crystal  space group  system  method  remark  result  experiment
EuIr2Si2  I4/mmm, #139  -  r2SCAN+D3  -  sound velocity, longitudinal 5.08 km s⁻¹; shear wave velocity 3.08 km s⁻¹; Debye temperature θD 394 K  Debye temperature 270 K (single crystal, calorimetric, low-temperature specific heat)
A15 V3Ge  Pm-3n  -  PBE+D3  -  cell volume per atom 12.9 Å^3/atom  volume 13.61 Å³/atom (diffraction)
vulcanite copper(II) telluride  Pmmn, #59  -  r2SCAN+rVV10, corrected for spin-orbit coupling  -  ΔHf -0.07 eV atom⁻¹  formation enthalpy -0.122 eV per atom (give or take 0.016, at 298 K, from the electromotive force of cells)
CASN  Cc, #9  -  PBE  -  theoretical energy band gap 3.39 eV  CaAlSiN3 (Cmc21): optical gap 5.3 eV (powder, absorption edge, approximate, diffuse reflection)
C15 LuFe2  Fd-3m, #227  -  RPBE  -  cell volume per atom 15.8 Å^3/atom  -
calcium ferrite-type strontium indate  -  -  PBEsol  -  ΔHf -2.06 eV atom⁻¹  -
melilite-type Ca2ZnSi2O7  -  geometry optimized at the r²SCAN-D4 level  r2SCAN  -  electronic dielectric constant 2.89  -
boron carbide  Cm, #8  -  vdW-DF-cx  in the model cell's axes, which needn't be the real crystal's  elastic stiffness c11 490 GPa; elastic stiffness c12 102 GPa; elastic stiffness c13 94.6 GPa; elastic stiffness c33 545 GPa; elastic stiffness c44 198 GPa; elastic stiffness c66 182 GPa  -